Formula & Space group & Case & experiment & Theory & Remark & Result \\
\hline
VLi$_3$O$_4$ & #121 & - & - & r2SCAN & - & ΔE$_f$ -2.59 eV/atom \\
GaCuSr & #194 & - & - & PBEsol & - & calculated bandgap 0.00 eV \\
RuCo2NiRhAl5 & Amm2 & - & - & MACE-MPA-0 (machine-learned potential) & - & ΔE$_f$ -0.73 eV/atom \\
SnAlAuSe$_4$ & #82 & - & - & HISS & - & elastic Debye temperature θ$_D$ 198.1 K \\
C$_{13}$H$_{10}$N$_4$O$_5$ & #5 & at 1.5 GPa & - & HISS & doubtful & hole effective mass (harmonic mean over directions) 2.562 m0 \\
MgPbZn4Te6 & P3m1, trigonal & at the lattice parameters of MgHgZn4Te6 & - & DD-r2SCANH & - & calculated min. direct gap 1.776 eV \\
BSe & #42 & - & - & rev-vdW-DF2 & - & volume 16.5 Å³ per atom \\
ZnAg$_2$O$_4$ & #227 & - & - & PBEsol & - & ΔE$_f$ -0.26 eV/atom \\
Cu$_3$AsSeS$_3$ & #8 & - & - & vdW-DF2 & - & density of states N(E) averaged over approximately E$_F$ ± 0.4 eV 0.257 states/eV per atom \\
Zn$_4$Sn$_3$SeTe$_6$ & #12 & - & - & PET-OMat-S (machine-learned potential) & - & lowest q = 0 optical phonon frequency ν$_{opt}$ (minus sign if imaginary) -85.19 cm⁻¹ \\
MgK$_2$Rb$_2$P$_2$ & #166 & - & - & PBEsol & - & ρ 2.109 g/cm^3; average nearest-neighbor distance ⟨d$_{NN}$⟩ 2.918 Å; lattice parameter along the a axis 5.849 Å; unit-cell edge length c 26.74 Å; mean distance d$_{avg}$ of the 2 nearest atoms from the Mg site 2.388 Å \\
Co$_2$N & #162 & - & Co2N (Pnnm): volume 9.52 Å³/atom (diffraction) & PET-OMat-S (machine-learned potential) & - & volume 9.0 Å³ per atom \\